Crystal	Space group	Method	Remark	Highest optical phonon frequency at Γ [cm-1]	observed
Pb2HgO2Cl2	C2/m	HSEsol	without LO-TO splitting	570	-
Tm2Te4O11	C2/c	r²SCANh	without LO-TO splitting	812	-
K2CuTaSe4	Fddd	r²SCAN+rVV10	without LO-TO splitting	295	-
Ti₃GeO₈	C222, #21	DFT-r2SCAN	without LO-TO splitting	827	-
MgZn₂P₂	P3̄m1, #164	DFT-r2SCAN	without LO-TO splitting	302	-
sillenite Bi₁₂SiO₂₀	-	DFT-HSE06	without LO-TO splitting	838	highest zone-centre phonon = 822 cm⁻¹ (90 K, infrared reflectivity)
HgSc₂O₄	C2/m, #12	r²SCANh	without LO-TO splitting	699	-
Cu₂AlBSe₄	I4̄, #82	r²SCANh	without LO-TO splitting	555	-
orthorhombic Lu₂Mo₃O₁₂	-	DFT-HSE06	without LO-TO splitting	1021	-
CsCl-type TlI	Pm3̄m, #221	PBE0	without LO-TO splitting	19	zone-centre TO phonon = 52 cm⁻¹ (CsCl type)
orthorhombic GeS₂	Fdd2, #43	r²SCAN+rVV10	without LO-TO splitting	434	-
WAs₁₄O₂₄	P1, #1	r²SCANh	without LO-TO splitting	1035	-
Bi₄Te₅S	Cm, #8	r²SCAN+D4	without LO-TO splitting	208	-
TlBiF₄	P2₁/m, #11	PBE0	without LO-TO splitting	399	-
Sb₂O₃	Pccn, #56	r²SCANh	without LO-TO splitting	740	highest zone-centre phonon = 683.3 cm⁻¹ (powder, Raman)
Fe₂P₂O₇	P1̄, #2	r²SCAN+U	without LO-TO splitting	1114	-
Sr₃Ga₃Ge₂TaO₁₄	P321, #150	DFT-HSE06	without LO-TO splitting	843	-
Ag₂CdSnSeS₃	Cm, #8	r²SCAN+rVV10	without LO-TO splitting	337	-
TbCu₃S₃	R3̄, #148	DFT-r2SCAN	without LO-TO splitting	332	-
BaTeO₃	P2₁/m, #11	B3LYP	without LO-TO splitting	739	highest zone-centre phonon = 750 cm⁻¹ (infrared absorption)
HgCd₄Te₅	I4̄, #82	DFT-r2SCAN	without LO-TO splitting	150	-
Fe₅(PO₄)₄	P1̄, #2	r²SCAN+U	without LO-TO splitting	1222	-
Cu₂CdGeSe₂S₂	C2, #5	DFT-r2SCAN	without LO-TO splitting	354	-
Tl₃NbSe₄	I4̄3m, #217	HSEsol	without LO-TO splitting	324	-
Cs₃AlO₃	P2₁/c, #14	r²SCAN0	without LO-TO splitting	773	-
CsV₃O₆(SeO₃)₂	P6₃, #173	r²SCAN+U	without LO-TO splitting	972	-
MgB₂O₄	C2/c, #15	DFT (LDA)	without LO-TO splitting	1155	-
BaGa₂O₄	P6₃, #173	DFT-HSE06	without LO-TO splitting	810	-
γ-Ca2SiO4	Pnma	r²SCAN+U	without LO-TO splitting	935	-
CaRh2O4	Pnma	DFT-r2SCAN	without LO-TO splitting	662	-
CuGaGeS₄	I4̄, #82	DFT-r2SCAN	without LO-TO splitting	394	-
LiNiCoF₆	P4₂nm, #102	r²SCAN+U	without LO-TO splitting	570	-